Simulation summary

Crystal & Space group & Case & Functional & Remark & E$_f$ [eV per atom] & measured \\
\hline
CeGe2LuMg & Cmmm, orthorhombic & - & PBE & doubtful: it includes the strain energy of another functional's geometry & -0.66 & - \\
BiGaRu$_2$ & P2$_1$, no. 4 & - & PBE & doubtful: it includes the strain energy of another functional's geometry & 0.29 & - \\
Ge$_4$STe$_2$Se & - & free-standing 2D crystal & PET-MAD-S 1.6 (machine-learned potential) & doubtful: it relaxed to a cell whose proportions differ from the given one's by over 8% & -0.05 & - \\
Sb4Se3Te3 & Cm & sheet, 1 layer & SevenNet-0+D3(BJ) (machine-learned potential) & - & -0.12 & - \\
SiO2 & P6222 & - & PBEsol & - & -2.84 & SiO2 (phase not stated): formation enthalpy = -910.7 kJ/mol (298 K) \\
NbTi$_2$ZrHfN$_5$ & Imm2, no. 44 & - & revTPSS & doubtful: it includes the strain energy of another functional's geometry & -1.67 & - \\
In2GaAlO6 & R3 & - & PBE+D3(BJ) & doubtful: it includes the strain energy of another functional's geometry & -2.02 & - \\
orthorhombic PtSi & - & - & LDA & doubtful: it includes the strain energy of another functional's geometry & -0.70 & formation enthalpy = -120 kJ/mol (298.15 K) \\
NiCoTi$_2$Si$_2$ & Pmn2$_1$, no. 31 & - & PET-OMat-S (machine-learned potential) & - & -0.82 & - \\
Pb$_3$S$_2$Se & P-3m1, no. 164 & - & MACE-MPA-0 (machine-learned potential) & - & -0.55 & - \\
CdSiCTe & P3m1 & - & PET-OMat-S (machine-learned potential) & - & 0.63 & - \\
Mo$_2$HfSi$_6$ & C222, no. 21 & - & optB88-vdW & doubtful: it includes the strain energy of another functional's geometry & -0.28 & - \\
ordered Sn$_{0.25}$Si$_{0.75}$C & P-43m, no. 215 & - & r2SCAN & - & 0.01 & - \\
NiAl & R-3m & - & LDA & - & -0.45 & NiAl (B2, Pm-3m): formation enthalpy = -120 kJ/mol \\
CdZnO2 & R3m & - & PBE & - & -1.15 & - \\
PdHfSi & Pnma, no. 62 & - & SevenNet-0 (machine-learned potential) & - & -0.96 & - \\
Hf2ZrWO8 & P-4m2 & - & PBEsol & - & -2.98 & - \\
ordered Cd$_{0.25}$Zn$_{0.75}$O & Pm, no. 6 & - & AM05 & - & -1.30 & - \\
CuNaO & I4/mmm, no. 139 & - & MACE-MPA-0 (machine-learned potential) & - & -1.10 & - \\
Ga$_4$Al$_2$Se$_3$S$_3$ & Cm, no. 8 & - & PBE+D3(BJ) & - & -0.70 & - \\
Cu2IrOsO6 & R-3 & - & SevenNet-0 (machine-learned potential) & - & -0.69 & - \\
La$_3$Te$_2$S & I4/mmm, no. 139 & - & PET-OMAD-S (machine-learned potential) & - & -1.60 & - \\
NiCoFe$_6$B$_8$ & Pm, no. 6 & - & MACE-MPA-0 (machine-learned potential) & - & -0.35 & - \\
Cd$_2$BaCTe & P3m1, no. 156 & - & r2SCAN & doubtful: it includes the strain energy of another functional's geometry & -0.07 & - \\
Ga$_4$PAs$_2$Sb & Cm, no. 8 & - & MACE-MPA-0 (machine-learned potential) & - & -0.29 & - \\
Al$_2$AgCo & P4/mmm, no. 123 & - & PBE & doubtful: it includes the strain energy of another functional's geometry & -0.31 & - \\
ZrHf$_2$S$_6$ & P-31m, no. 162 & - & SevenNet-0+D3(BJ) (machine-learned potential) & - & -1.66 & - \\
Zn$_5$Cd$_3$S$_5$Se$_3$ & Cm, no. 8 & - & PET-MAD-S 1.6 (machine-learned potential) & - & -0.88 & - \\
ordered Sc$_{0.6}$In$_{0.4}$N & C2/m, no. 12 & - & r2SCAN & doubtful: it includes the strain energy of another functional's geometry & -1.24 & - \\
CsCl-type CsBr & - & - & SevenNet-0 (machine-learned potential) & - & -1.86 & formation enthalpy = -94.3 kcal/mol (CsCl type, 298 K) \\
In$_2$VMn$_3$B$_4$ & Cm, no. 8 & - & PBEsol & - & -0.26 & - \\
Ga$_2$In$_3$Te$_3$Se$_2$ & C2/m, no. 12 & - & PET-MAD-S 1.6 (machine-learned potential) & - & -0.39 & - \\